* fluorite-type strontium fluoride, CaF2-type starting structure: DFT-r2SCAN speed of sound (longitudinal, polycrystalline) 5.346 km s⁻¹, transverse acoustic velocity vT in polycrystalline form 2.871 km s⁻¹, Debye characteristic temperature from elastic data 377.0 K [lab value: longitudinal speed of sound = 5.208 km/s (300 K, Hill average of single-crystal elastic constants), transverse speed of sound = 2.844 km/s (fluorite, 300 K, Hill average of single-crystal constants, ultrasonic pulse), Debye temperature = 380 K (from elastic constants, ultrasonic elastic constants at low temperature)]
* IrNbTa₂ (space group P4/mmm): PET-OMat-S (machine-learned potential) (remark: without LO-TO splitting) ω_max(Γ) 230 cm^-1